Simulation summary

Formula, Symmetry, measured, Functional, Result
orthorhombic AgLaSi2, Cmcm, -, DFT (r2SCAN), density 6.143 g cm⁻³; nearest-neighbor distance averaged over all atoms 2.614 angstrom; a 4.356 angstrom; length of lattice vector b 17.52 angstrom; c lattice constant 4.292 angstrom; mean Ag-site bond distance (CN = 4) 2.616 angstrom
hexagonal N, P63/mmc, "density 0.995 g/cm³ (β, hcp, 39 K, X-ray diffraction)", HSE06+D3, density 1.075 g cm⁻³; nearest-neighbor distance averaged over all atoms 1.102 angstrom; shortest N nearest-neighbor distance 1.102 angstrom
rhombohedral Pb4MgSe2Te3, R3m, -, DFT (r2SCAN), density 5.711 g cm⁻³; nearest-neighbor distance averaged over all atoms 2.921 angstrom; a 4.499 angstrom; c lattice constant 69.37 angstrom; mean Pb-site bond distance (CN = 4) 3.082 angstrom
Ti2ZrRh, P4/mmm, -, DFT (r2SCAN), density 6.993 g cm⁻³; nearest-neighbor distance averaged over all atoms 2.758 angstrom; a 3.124 angstrom; c lattice constant 7.051 angstrom; mean Ti-site bond distance (CN = 13) 2.939 angstrom
orthorhombic AlV, Cmcm, -, DFT-PBEsol, density 4.603 g cm⁻³; nearest-neighbor distance averaged over all atoms 2.535 angstrom; a 2.668 angstrom; length of lattice vector b 10.05 angstrom; c lattice constant 4.192 angstrom; mean Al-site bond distance (CN = 2) 2.540 angstrom
trigonal Te4As3PCl4, P3m1, -, HSE06+D3, density 4.759 g cm⁻³; nearest-neighbor distance averaged over all atoms 2.643 angstrom; a 7.695 angstrom; c lattice constant 6.178 angstrom; As–neighbour distance averaged over the 6 closest atoms 2.732 angstrom; P–neighbour distance averaged over the 6 closest atoms 2.745 angstrom
tetragonal Pd2YB2C, I4/mmm, a = 3.76 Å, DFT (r2SCAN), density 7.332 g cm⁻³; nearest-neighbor distance averaged over all atoms 1.925 angstrom; a 3.752 angstrom; c lattice constant 10.79 angstrom; mean Pd-site bond distance (CN = 4) 2.242 angstrom
orthorhombic WSi, Amm2, -, DFT (r2SCAN), density 11.86 g cm⁻³; nearest-neighbor distance averaged over all atoms 2.513 angstrom; Si–neighbour distance averaged over the 6 closest atoms 2.513 angstrom
Au2CdSiSe3Te, Cm, -, hybrid DFT (HSE06), "density 6.943 g cm⁻³; nearest-neighbor distance averaged over all atoms 2.422 angstrom; a 9.111 angstrom; length of lattice vector b 8.321 angstrom; c lattice constant 7.250 angstrom; ∠(a, c) of the conventional cell 128.5 °"
monoclinic BiLaNa2S4, P2/m, -, DFT (r2SCAN), "density 4.383 g cm⁻³; nearest-neighbor distance averaged over all atoms 2.877 angstrom; a 7.093 angstrom; length of lattice vector b 4.139 angstrom; c lattice constant 7.155 angstrom; ∠(a, c) of the conventional cell 109.7 °"
rhombohedral IrBaCl6, R-3m, -, DFT (r2SCAN), density 4.386 g cm⁻³; nearest-neighbor distance averaged over all atoms 2.442 angstrom; a 9.340 angstrom; c lattice constant 8.151 angstrom; Cl-site bond distance averaged over the first neighbor shell 2.322 angstrom
orthorhombic WTi2HfN4, Pmm2, -, DFT (r2SCAN), density 10.55 g cm⁻³; nearest-neighbor distance averaged over all atoms 2.137 angstrom; a 2.949 angstrom; length of lattice vector b 5.380 angstrom; c lattice constant 5.102 angstrom; mean Ti-site bond distance (CN = 6) 2.170 angstrom